Simulation summary

Nb13V26C26O (space group R3), NM calculation by r2SCAN meta-GGA → atomic volume 11.1 Å³ per atom
BGO (Bi4Ge3O12) by r2SCAN meta-GGA → atomic volume 15.4 Å³ per atom; vs experiment: volume 15.22 Å³/atom (diffraction)